compound; symmetry; system; theory; remark; result; lab value
PaPtP; P63/mmc, #194; -; GGA-PBEsol; -; enthalpy of formation -1.1 eV/atom; -
Zr2Mo3Al; P63/mmc, #194; -; isotropic Eliashberg theory in r2SCAN; -; isotropic Eliashberg T_c (r2SCAN) 2.4 K; -
BaAlO(BO3); P3, #143; -; GGA-PBEsol; -; net spin moment 0.0 μB/atom; -
Mo2Ir6B; P-3m1, #164; -; time-dependent r2SCAN; -; position of the main maximum of −Im(1/ε) in TD-DFT 30.0 eV; -
rhombohedral Ir3Te8; -; -; r2SCAN+rVV10; -; cell volume per atom 24 A^3/atom; -
CuI; Cmcm, #63; -; r2SCAN+rVV10; -; enthalpy of formation -0.1 eV/atom; CuI (F-43m): formation enthalpy -67.8 kJ/mol (298.15 K)
Tl3(BH4)Br2; Cmcm, #63; -; r2SCAN+rVV10; -; computed E_g^dir 2.88 eV; -
NaCuMnS2; P3m1; -; HSE; -; computed E_g^dir 2.14 eV; -
zinc-blende LiF; -; -; r2SCAN+rVV10; -; cell volume per atom 10 A^3/atom; LiF (Fm-3m): volume 8.17 Å³/atom (diffraction)
Ti3Co5Ni15P6; R3m, #160; -; r²SCAN; the magnetic order is undecided; net spin moment 0.0 μB/atom; -
cubic perovskite SrTaO3; Pm-3m; -; GGA-PBE; -; cell volume per atom 13 A^3/atom; -
Zr5Ir3H; P63/mcm; -; a learned potential, Reuss's bound at 300 K, on a structure that the potential relaxed and DFT didn't; -; bulk modulus in the Reuss approximation at room temperature computed with a machine-learned force field 171.3 GPa; -
MgCd; P4/mmm; -; r²SCAN; -; enthalpy of formation -0.1 eV/atom; MgCd (Pmma): formation enthalpy -16.7 kJ/mol, or -0.0867 eV/atom (298 K)
Zr2ONI2; Pmm2, #25; -; rev-vdW-DF2; -; enthalpy of formation -1.8 eV/atom; -
KMgBS3; P213, #198; -; r²SCAN; -; cell volume per atom 24 A^3/atom; -
TlBa2Nb3O10; P4/mmm, #123; -; r²SCAN; or more; "effective electron mass m_n* in the direction of largest mass 50 mₑ; m_h* along the heaviest direction 50 mₑ"; -
Cu3BO3; R32, #155; -; HSE; -; enthalpy of formation -1.0 eV/atom; -
ZrTiAs; I4/mmm, #139; -; isotropic Eliashberg theory in r2SCAN; -; isotropic Eliashberg T_c (r2SCAN) 0.0 K; -
BiOBrCl2; C2/m; -; r2SCAN+rVV10; -; "Br EFG V_zz 116.32 10²¹ V/m²; Br quadrupolar asymmetry parameter η_Q 0.06; nuclear quadrupole resonance frequency of ⁷⁹Br 434.4 MHz; quadrupole coupling constant (QCC) of bromine-79 868.2 MHz"; -
SrCdBiSb; I4/mmm; -; r2SCAN+rVV10; -; net spin moment 0.0 μB/atom; -
KNa2(BF4)F2; I-4m2; -; HSE; -; computed E_g^dir 7.90 eV; -
NaCl-type InSe; -; -; GGA-PBEsol; -; "e-ph-limited resistivity at room temperature, minimised over current direction 36.19 μΩ cm; maximum-to-minimum directional resistivity ratio 1.00; electron-phonon resistivity at 77 K in the Ziman approximation 7.90 μΩ cm; phonon-limited temperature coefficient of resistivity α (300 K) 0.34 % per K; Drude scattering time τ at room temperature 2.9 fs; ħω_p (PBEsol) 6.79 eV"; -
LiZr2Te3; R3m, #160; -; HSE; -; ρ 6.55 g/cc; -
LuAsO4; Cmcm, #63; -; r²SCAN; -; net spin moment 0.0 μB/atom; -
InZrS2; R-3m; -; r²SCAN; -; "ρ 4.68 g/cc; decomposition energy ΔE_d (compound minus competing phases) 58 meV/atom; cohesive energy of the solid 4.79 eV/atom; density of states at the Fermi energy 0.50 per eV per atom"; -
CuGaCl4; P-42c, #112; -; optB86b-vdW; -; enthalpy of formation -1.1 eV/atom; -
NaZnAs; Pnma, #62; -; r2SCAN+rVV10; -; "ρ 4.77 g/cc; decomposition energy ΔE_d (compound minus competing phases) -102 meV/atom; cohesive energy of the solid 2.49 eV/atom"; -
K2PdH5; P4/mmm, #123; -; r2SCAN+rVV10; -; enthalpy of formation -0.3 eV/atom; -
LiBaSb; P63/mmc, #194; -; HSE; -; computed E_g^dir 1.46 eV; -
Hf2TiSiO8; I-4m2, #119; -; r2SCAN+rVV10; -; cell volume per atom 11 A^3/atom; -
ordered KMnAs0.5P0.5; P4mm, #99; -; r²SCAN; -; "vertical energy spacing from the valence band edge to the next band below 0.00 eV; minimum interband spacing to the next-higher band over near-edge electron states 0.01 eV; smallest energy separation to the next band among states near the valence band maximum 0.00 eV"; -
LaAsO4; P21/c, #14; temperature: 300; Boltzmann equation in PET-MAD, on a structure that the potential relaxed and DFT didn't; -; "fractional contribution of the wave-like channel to κ_ph at room temperature from the BTE using a machine-learning potential (MLP) 16 %; 4-phonon scattering normalised by total scattering for heat-transporting modes at room temperature (phonon Boltzmann equation, MLFF) 8 %; phonon mean-free-path at a normalised accumulated thermal conductivity of 0.5 at room temperature (Peierls–Boltzmann equation, ML interatomic potential) 11.5 nm"; -